Calculated properties

HSE06 predicts that dicobalt boride in I4/mcm has an electronic DOS in a window of about ±0.4 eV centered on the Fermi energy of 0.247 states/eV per atom, a spin polarization P close to the Fermi level of -20.86 % and a largest atomic spin magnetic moment of 1.665 μB. In experiments on it, the ordered moment is 0.8 μB (tetragonal CuAl2-type, for Co).
r2SCAN predicts that a Hg(Ga) center in Fe3 Ga1 Ta2 in P63/mmc (1-in-6 replacement) has a substitutional energy of 2.61 eV.
r2SCAN predicts that Mg5 Sr1 Zn2 in Immm has an electronic DOS in a window of about ±0.4 eV centered on the Fermi energy of 0.451 states/eV per atom.
r²SCAN+SOC gives a neutral Tl(Cl) center (site 1 of 2) in Ag1 Cl6 Cu1 Tl2 in I4/mmm (30 atoms per supercell) an electronic DOS in a window of about ±0.4 eV centered on the Fermi energy of 0.278 states/eV per atom.
PET-OMAD-S (machine-learned potential) predicts that the (10-11) surface of PtAu8Ag6 in R-3 (11.7 Å film) has a surface formation energy of 1.09 J/m².
r2SCAN gives the (010) Ga1 Ni2 Y2 surface in Immm (film 13.2 angstroms in thickness) an electronic DOS in a window of about ±0.2 eV centered on the Fermi energy of 0.770 states/eV per atom.
LDA+SOC predicts that a C(B) center in B1 In1 Zr3 in Pm-3m (x_C = 25%) has an electronic DOS in a window of about ±0.4 eV centered on the Fermi energy of 0.585 states/eV per atom.
PBEsol+D3(BJ) gives Hg1 Mg1 S1 Te3 Zn2 in Pm (remark: doubtful: it includes the strain energy of another functional's geometry) a ΔH_mix relative to MgZn3STe3 (Pm) and MgHg3STe3 (Pm) of -4.586 meV/atom.
r2SCAN predicts that a Hg(Au) center in Au1 Hf4 Pt3 in Pm (1-in-4 replacement) has a cell length a of 5.467 Å, a cell length b of 4.376 Å, a unit-cell parameter c of 6.374 Å, an average distance from the impurity site to the 11 nearest atoms of 2.982 Å and a relative variation of the volume per atom of 0.560 %.
LDA predicts that the (110) Al2 Ga2 In1 N5 surface in I4mm (film 8.6 angstroms in thickness) has an IP of 4.76 eV.
r2SCAN gives a neutral I vacancy in Cu2HgI4 in P-42m (28-atom cell) a mean radial displacement of the defect's first coordination shell (positive outward) of -0.695 Å and a largest displacement of a host atom of 2.778 Å.
LDA gives the (010) Mo2 Ta1 W1 surface in Immm (film 6.7 angstroms in thickness) an electronic DOS in a window of about ±0.2 eV centered on the Fermi energy of 1.036 states/eV per atom.
PBEsol predicts that cadmium(II) sulfide in R3m has a computed direct gap E_g,dir of 1.049 eV. When CdS (P63mc) is measured, the band gap is 2.4 eV (295 K).
PBEsol predicts that a H(F) center (4-fold site) in Ag1 F6 Na2 Sc1 in R3 (1-in-24 replacement) has a computed largest gap near E_F of 3.132 eV and a computed E_LUMO − E_HOMO of 3.132 eV.
HSE06 predicts that the (10-10) In7 Mg2 surface in P-31m (film 10.3 angstroms in thickness) has an electronic DOS in a window of about ±0.2 eV centered on the Fermi energy of 0.392 states/eV per atom.
mBEEF gives an Y(Mg) center in wurtzite magnesium telluride (1-in-24 replacement) a computed largest gap near E_F of 3.245 eV and a computed E_LUMO − E_HOMO of 0.000 eV. Experiment gives undoped MgTe (β, wurtzite, P63mc) a band gap of 3.49 eV (direct).
r2SCAN gives a Ta(Ti) center (14-fold site) in Al1 Cu2 In1 Ni2 Ti2 in P-4m2 (1-in-8 replacement) a cell length a of 4.246 Å, a unit-cell parameter c of 6.067 Å, an average distance from the impurity site to the 14 nearest atoms of 2.823 Å and a relative variation of the volume per atom of 0.309 %.
PBEsol+SOC predicts that a Cr(Ti) center in titanium trisulfide in P21/m (1-in-8 replacement) has a total magnetization of the cell of 2 μB, a largest atomic spin magnetic moment of 2.102 μB and a magnitude of the largest atomic orbital magnetic moment of 0.019 μB.
MACE-MPA-0 (machine-learned potential) predicts that Zr5S2 in C2/c (remark: doubtful: it relaxed to a cell whose proportions differ from the given one's by over 8%) has a formation energy per atom of -0.92 eV atom⁻¹.
LDA predicts that the (11-20) Au1 Ba2 Cu1 surface in R3m (film 6.8 angstroms in thickness) has a surface formation energy of 0.87 J/m².
r2SCAN gives a (110) film of Sc2RuSn (about 9 Å thick (on the ordered crystal's own axes)) an E_vac − E_F of 3.98 eV.
TM gives Fe6SiGe in P4/mmm (remark: doubtful: it includes the strain energy of another functional's geometry) a ΔH_mix relative to Fe3Ge (Fm-3m) and Fe3Si (Fm-3m) of 2.865 meV/atom.
r2SCAN predicts that Pd12 V2 W1 in I4/m has a formation energy per atom of -0.17 eV atom⁻¹.
LDA predicts that Ti2Rh2AsP in P-4m2 has a bulk elastic modulus of 191 GPa.